Calculated properties

[r²SCAN] ordered Ta0.5Nb0.5N (C2/m), -1.6% uniaxial strain along [100]: atomic volume = 11 Å^3/atom
[PBE+D3(BJ)] ordered MoS0.75Te1.25 (Pm): atomic volume = 22 Å^3/atom
[PET-OMAD-S (machine-learned potential)] VWSi4 (Cmmm), +0.5% uniaxial strain along [100]: atomic volume = 13 Å^3/atom
[PBEsol] InAlO3 (C2/m): atomic volume = 12 Å^3/atom
[PBEsol] NbCrRu2N4 (P3m1): atomic volume = 10 Å^3/atom
[PBEsol] BaMnSb2 (I4/mmm), +1.5% uniaxial strain along [110]: atomic volume = 29 Å^3/atom [experiment: unstrained BaMnSb2 (I4/mmm): volume = 31.22 Å³/atom (diffraction)]
[rev-vdW-DF2] InAgO (Pma2): atomic volume = 19 Å^3/atom
[SevenNet-l3i5 (machine-learned potential)] tetragonal BaTiO3 (P4mm), +1% uniaxial strain along [100]: atomic volume = 13 Å^3/atom [experiment: unstrained BaTiO3 (P4mm): volume = 12.86 Å³/atom (diffraction)]
[PET-OMat-S (machine-learned potential)] TaNbC2 (Pmma): atomic volume = 13 Å^3/atom
[PBEsol] Pb2LaTaO6 (Pmm2): atomic volume = 17 Å^3/atom
[LDA] B2NAs (P-6m2): atomic volume = 13 Å^3/atom
[GFN1-xTB (tight binding)] In3Ga3Al2As8 (P3m1), +2.4% biaxial strain in the (0001) plane: atomic volume = 25 Å^3/atom
[r²SCAN] Mg7La (P4/mmm), +2% biaxial strain in the (001) plane: atomic volume = 26 Å^3/atom
[AM05] Y2Al3N5 (R-3m): atomic volume = 11 Å^3/atom
[PBE] ordered InP0.5Sb0.5 (P-4m2), P-4m2 order with 33% unlike pairs: atomic volume = 31 Å^3/atom
[MACE-MPA-0 (machine-learned potential)] NiLi (Pm-3m): atomic volume = 11 Å^3/atom
[r²SCAN] Pb3ZrSn2O9 (Pmm2): atomic volume = 14 Å^3/atom
[PET-MAD-S 1.6+D3(BJ) (machine-learned potential)] HfZrS2Se2 (P3m1): atomic volume = 24 Å^3/atom
[PBEsol] ordered Sn0.5Si0.5O2 (C2): atomic volume = 18 Å^3/atom
[GFN1-xTB (tight binding)] NbSi5C3Ge3 (P3m1), +1.2% biaxial strain in the (0001) plane: atomic volume = 17 Å^3/atom
[PBE+U] Cs3Ni2F9 (P63/mmc): atomic volume = 19 Å^3/atom
[PBEsol] ZnTe (P63/mmc): atomic volume = 23 Å^3/atom [experiment: ZnTe (F-43m): volume = 28.08 Å³/atom (diffraction)]
[PBE] ordered Hf0.2Ti0.8N (Immm): atomic volume = 10 Å^3/atom
[PET-OMat-S (machine-learned potential)] InB2AlN4 (P-4m2): atomic volume = 9 Å^3/atom